r²SCAN predicts that RhMo2Ti2 in I4/mmm, tetragonal has a phonon contribution to the basal-plane electrical resistivity at 300 K of 9.716 uOhm cm, a phonon-induced electrical resistivity in the c direction at 300 K of 41.19 uOhm cm, an electron-phonon coupling parameter of 0.164 and a 300 K electron mean free path of 15.60 nm.

r²SCAN predicts that RuCu3Ni2Pt2 in Fmmm, orthorhombic has a D_calc of 13.24 g/cm^3, a mean NN distance of 2.587 Å, a lattice parameter a of 7.179 Å, a b-axis lattice constant of 7.453 Å, a c lattice constant of 7.496 Å and an average distance d_avg from Cu to the 12 nearest atoms of 2.608 Å.

r²SCAN+D3(BJ) predicts that Mo2S2SeTe in Cm, monoclinic (+1% biaxial strain in the (100) plane) has a strain energy of 2.821 meV per atom and an average in-plane normal stress (+ tensile, − compressive) of 2.209 GPa.

r²SCAN gives Mo7NbC4 in P3m1, trigonal a volume of 12.7 Å3/atom.

r²SCAN gives AlGa2ScN4 in P2/m, monoclinic a volume of 9.7 Å3/atom.

r²SCAN gives Zr2Si in I4/mcm, tetragonal a lattice parameter a of 6.628 Å, a c lattice constant of 5.299 Å, a D_calc of 6.007 g/cm^3, a mean NN distance of 2.768 Å, a shortest Si–X distance (X in the first shell) of 2.649 Å and a longest Si–neighbour distance in the first coordination sphere of 2.828 Å. When it is measured, a = 6.612 Å (tetragonal) and the density is 5.99 g/cm³ (tetragonal, theoretical density).

LDA gives KLaO2 in P63/mmc (remark: doubtful: it includes the strain energy of another functional's geometry) a ΔEf of -2.95 eV/atom.

MACE-MPA-0 (machine-learned potential) predicts that Cu2TlKBr4 in I222, orthorhombic has a ΔEf of -0.91 eV/atom.

SevenNet-l3i5 (machine-learned potential) gives Ga4InP3Sb2 in R3m, rhombohedral a K0 of 55 GPa.

mBEEF predicts that K5BrI4 in I4/mmm, tetragonal (remark: doubtful: it includes the strain energy of another functional's geometry) has a ΔEf of -1.84 eV/atom.

GGA-PBEsol predicts that AlRuY in P-6m2, hexagonal has a ΔEf of -0.39 eV/atom.

GGA-PBEsol predicts that AuInTe2 in I-42d has a GH of 15.93 GPa, a VRH-averaged elastic modulus E of 43.23 GPa, an elastic stiffness coefficient c11 of 63.02 GPa, an elastic stiffness coefficient c12 of 43.98 GPa, an elastic stiffness coefficient c13 of 44.16 GPa and an elastic stiffness coefficient c33 of 62.60 GPa.

RPA@r²SCAN predicts that In in Cmcm, orthorhombic has a relative energy E_rel (reference: I4/mmm structure) of 9.80 meV per atom.

ωB97X predicts that AlGaCu2Te4 in I-4, tetragonal has a calculated Eg^dir of 5.717 eV. Experiment gives AlGaCu2Te4 (alloy, I-42d) a band gap of 1.42 eV (nanostructure).

HSE predicts that Sc5SbP4 in Immm, orthorhombic (on the lattice of Y5SbP4) has a density of states within about 0.2 eV of the Fermi energy of 0.075 states/eV per atom.

TASK gives Sn2PtPdS8 in P-1, triclinic (+3.6% biaxial strain in the (100) plane, other dimensions held) a calculated Eg^dir of 1.179 eV.

DSH gives AuBi3O6 in P2/m a calculated Eg^dir of 3.011 eV.

WC gives Ca4Sr2Te3Se3 in C2/m, monoclinic a hole effective mass (harmonic mean over directions) of 0.364 m₀.

PET-MAD-S 1.6 (machine-learned potential) predicts that Co3Si in P63/mmc, hexagonal (+1.2% uniaxial strain along [0001]) has a lowest optical-branch frequency at the BZ center (negative for an imaginary mode) of 76.06 1/cm.

SCAN predicts that PdPtNi2 in P4/mmm, tetragonal has a magnetic moment of 0.64 μ_B/atom.

GGA-PBEsol predicts that BiYSc6O12 in R-3, rhombohedral has a volume of 12.8 Å3/atom.

HSE gives Co3PtMn4 in Im-3m (remark: doubtful) a ΔEf of -0.27 eV/atom.

r²SCANh predicts that SnPbNa2Cl6 in R3, rhombohedral has a calculated VBM–CBM gap of 4.29 eV.

r²SCAN gives CdScNaH6 in P-6, hexagonal a hole effective mass (harmonic mean over directions) of 1.709 m₀.